Computed values

With SG4, we obtain for Al2La3 (Immm) (with the lattice vectors of La3In2) (remark: without LO-TO splitting) a highest-frequency Γ mode without LO–TO splitting of 266 cm⁻¹.

With DFT (PBEsol), we obtain for TaLaO4 (I4_1/a) (+3.6% (001) biaxial strain, out-of-plane dimension fixed) (remark: without LO-TO splitting) a highest-frequency Γ mode without LO–TO splitting of 788 cm⁻¹. As measured, unstrained TaLaO4 (P21/c) has a highest zone-centre phonon of 832 cm⁻¹ (polycrystal, 97.5% dense, infrared reflectivity fit).

Calculations on BiTa2K3O9 (P-3m1) (+2.25% isotropic strain within the (0001) plane) with HISS (remark: without LO-TO splitting) yield a highest-frequency Γ mode without LO–TO splitting of 888 cm⁻¹.

Calculations on orthorhombic CdP2 (+1.2% isotropic strain within the (001) plane) with PET-OMat-S (machine-learned potential) (remark: without LO-TO splitting) yield a highest-frequency Γ mode without LO–TO splitting of 444 cm⁻¹. Experimentally, unstrained CdP2 (P43212) has a highest zone-centre phonon of 465.7 cm⁻¹ (single crystal, infrared reflectance).

Calculations on In5N4Sb (R3m) with DFT (PBEsol) (remark: without LO-TO splitting) yield a highest-frequency Γ mode without LO–TO splitting of 579 cm⁻¹.

With r2SCAN+rVV10, we obtain for SnPb3S4 (Amm2) (+0.8% isotropic strain within the (001) plane) (remark: without LO-TO splitting) a highest-frequency Γ mode without LO–TO splitting of 266 cm⁻¹.

With r2SCAN meta-GGA, we obtain for LiHSe (Cc) (uniaxial [001] strain of +1.6%, laterally clamped) (remark: without LO-TO splitting) a highest-frequency Γ mode without LO–TO splitting of 2362 cm⁻¹.

With r2SCAN meta-GGA, we obtain for Rb2GeF4Br2 (I4/mmm) (+0.75% biaxial strain in the (100) plane) (remark: without LO-TO splitting) a highest-frequency Γ mode without LO–TO splitting of 582 cm⁻¹.